DFT results

| formula | symmetry | experiment | theory | remark | result |
|---|---|---|---|---|---|
| triiron silicide | Fm-3m, No. 225 | ordered moment 1.35 μB (DO3 ordered, for Fe, polarized neutron diffraction) | vdW-DF-cx | - | spin magnetic moment of Fe 2.51 Bohr magnetons |
| FeTe2O5Br | P2_1/c, No. 14 | ordered moment 4.02 μB (single crystal, for Fe, amplitude of incommensurate modulated moment, combined 1.8 K and 5 K data, neutron diffraction) | revPBE+D3 | D3 may have made this false | spin magnetic moment of Fe 3.67 Bohr magnetons |
| orthorhombic yttrium orthoferrite | - | - | r²SCAN0 | - | spin magnetic moment of Fe 4.06 Bohr magnetons |
| kamiokite (Fe2Mo3O8) | - | ordered moment 4.61 μB (hexagonal polar, for Fe, 1.7 K, neutron powder diffraction) | vdW-DF3-opt2 | - | spin magnetic moment of Fe 3.26 Bohr magnetons; spin magnetic moment of Mo 0.06 Bohr magnetons |
| FeI2 | P-3m1 | ordered moment 3.7 μB (for Fe) | GGA-PBEsol | - | spin magnetic moment of Fe 3.37 Bohr magnetons |
| gamma′-Fe4N | Pm-3m | ordered moment 2.98 μB (γ' antiperovskite, for Fe, corner site Fe I) | revPBE+D3 | - | spin magnetic moment of Fe 2.99 Bohr magnetons |
| mullite-type Bi2Fe4O9 | - | ordered moment 3.52 μB (single crystal, for Fe, 15 K, single-crystal neutron diffraction) | PBE0 | - | spin magnetic moment of Fe 3.99 Bohr magnetons; spin magnetic moment of O 0.18 Bohr magnetons |
| tetragonal diiron boride | I4/mcm, No. 140 | ordered moment 1.9 μB (tetragonal CuAl2-type, for Fe) | revTPSS | - | spin magnetic moment of Fe 1.95 Bohr magnetons |
| CdFe2O4 spinel ferrite | - | - | HSEsol | - | spin magnetic moment of Fe 4.03 Bohr magnetons |
| L12 FePt3 | - | ordered moment 3.3 μB (for Fe, neutron diffraction) | HSE06+D3 | - | spin magnetic moment of Fe 3.83 Bohr magnetons; spin magnetic moment of Pt 0.57 Bohr magnetons |
| rutile FeF2 | P42/mnm | ordered moment 4.05 μB (rutile, powder, for Fe, neutron diffraction) | r²SCAN+D4 | - | spin magnetic moment of Fe 3.39 Bohr magnetons |
| chalcopyrite copper iron sulfide | - | ordered moment 3.85 μB (chalcopyrite, tetragonal, for Fe, powder neutron diffraction) | HSE06+D3 | D3 may have made this false | spin magnetic moment of Fe 3.64 Bohr magnetons |